First-principles data

Within revTPSS, hauerite (manganese disulphide) is found to have a V/N of 17.9 A^3/atom. In the lab, it shows a volume of 18.76 Å³/atom (diffraction). Within PBE+D3, orthorhombic Ba2SiO4 (space group Pnma) is found to have a lattice parameter along the a axis of 7.502 angstrom, a cell parameter along the b axis of 5.802 angstrom and a c lattice constant of 10.259 angstrom. Measurements on Ba2SiO4 (Pnma) find a = 7.507, b = 5.811, c = 10.22 Å (powder XRD, on the paper's own axes). Within PBE0, EuPO4 (space group P21/c) is found to have a spin magnetic moment of Eu of 5.92 Bohr magnetons. skutterudite EuRu4Sb12 was studied in revPBE, where its lattice parameter along the a axis equals 9.444 angstrom. As measured, it has a = 9.282 Å (X-ray diffraction). Within r²SCAN, Ni2TaAl (space group Fm-3m) is found to have a lattice parameter along the a axis of 5.935 angstrom. As measured, it has a = 5.949 Å (Cu2MnAl type). perovskite sodium trifluoromanganate was studied in BLYP, where its elastic tensor component C33 equals 87.9 GPa, its elastic tensor component C44 equals 21.2 GPa and its elastic tensor component C66 equals 23.8 GPa. Within PBE+D3, PrScO3 (praseodymium scandium oxide) (space group Pnma) (remark: of the electrons alone, at long wavelengths) is found to have a refraction index of 2.22 and an optical anisotropy Δn of 0.0589. In experiments on PrScO3 (Pnma), the refractive index is 2.2 (film, ellipsometry at 400 nm). spinel MnV2O4 was studied in SCAN, where its net magnetic moment μ equals 0.43 μB per atom. In experiments on MnV2O4 (Fd-3m), the saturation moment per atom is 0.3 μB (spinel, 4.2 K). Mn5Si3-type Zr5Si3 (space group P63/mcm) was studied in vdW-DF-cx, where its ΔH_f equals -0.87 eV/atom. When it is measured, the formation enthalpy is -613 kJ/mol. half-Heusler zirconium nickel stannide (space group F-43m) was studied in HSE06, where its elastic tensor component C33 equals 259 GPa, its elastic tensor component C44 equals 76.4 GPa and its elastic tensor component C66 equals 76.4 GPa. Within PBE, scacchite (MnCl2) (space group R-3m) is found to have a ΔH_f of -1.11 eV/atom. Measurements on it find a formation enthalpy of -481.3 kJ/mol (298 K). Within r²SCAN, Th3P4-type La3Te4 is found to have a ΔH_f of -1.86 eV/atom. Within RPBE, RbBi2 (space group Fd-3m) is found to have a lattice parameter along the a axis of 9.868 angstrom. When it is measured, a = 9.609 Å (C15). LaPO4 (lanthanum(III) phosphate) (space group P21/c) was studied in AM05, where its lattice parameter along the a axis equals 6.474 angstrom, its cell parameter along the b axis equals 7.093 angstrom, its c lattice constant equals 8.250 angstrom and its interaxial angle β equals 125.96 deg. In the lab, LaPO4 (P21/c) shows a = 6.839, b = 7.075, c = 6.508 Å (monazite, P21/n setting, powder XRD, on the paper's own axes). Within HSE06, chalcopyrite zinc tin diphosphide (remark: of the electrons alone, at long wavelengths) is found to have a refraction index of 3.10 and an optical anisotropy Δn of 0.0149. Hf1 Rh3 (space group Pm-3m) was studied in HSE06, where its ΔH_f equals -0.92 eV/atom. Within r2SCAN+U, CoSb2O6 (space group P42/mnm) is found to have a theoretical band gap of 1.18 eV. Experimentally, it has an optical gap of 1.82 eV (powder, UV-visible spectroscopy). barite-type perchlorate of potash was studied in r2SCAN+D4, where its ΔH_f equals -0.78 eV/atom. When it is measured, the formation enthalpy is -433.3 kJ/mol (orthorhombic, 298 K). Within PBE, α-Ta5Si3 (space group I4/mcm) is found to have a lattice parameter along the a axis of 6.555 angstrom and a c lattice constant of 11.933 angstrom. Measurements on it find a = 9.88 Å (T1, tetragonal). AlOCl (aluminum chloride oxide) (space group Pmmn) was studied in BEEF-vdW, where its ΔH_f equals -2.41 eV/atom. In experiments on it, the formation enthalpy is -794.8 kJ/mol (powder, 298 K, solution calorimetry). Within PBE0, Cr2SiO4 (space group Fddd) is found to have a V/N of 11.1 A^3/atom. When Cr2SiO4 (Fddd) is measured, the volume is 10.89 Å³/atom (diffraction). CdCl2 (cadmium dichloride) (space group R-3m) was studied in LDA, where its lattice parameter along the a axis equals 3.767 angstrom and its c lattice constant equals 17.009 angstrom. As measured, CdCl2 (R-3m) has a = 3.854, c = 17.46 Å (hexagonal). Within vdW-DF3-opt2, EuVO4 (space group I41/amd) is found to have a V/N of 14.1 A^3/atom. Within revPBE+D3, kagome CsTi3Bi5 is found to have an elastic tensor component C33 of 34.5 GPa, an elastic tensor component C44 of 15.9 GPa and an elastic tensor component C66 of 28.1 GPa.